Simulation summary

Formula, Space group, Case, Functional, Calculated E_gap [eV], expt.
CdZnSSe, R3m, -, PBEsol, 0.56, "Cd0.5Zn0.5S0.5Se0.5 (wurtzite, P63mc): band gap 2.43 eV (film, 300 K, optical transmission)"
Si₃As₄, P31c, (0001) in-plane biaxial strain of -2.4%, PBEsol, 0.24, -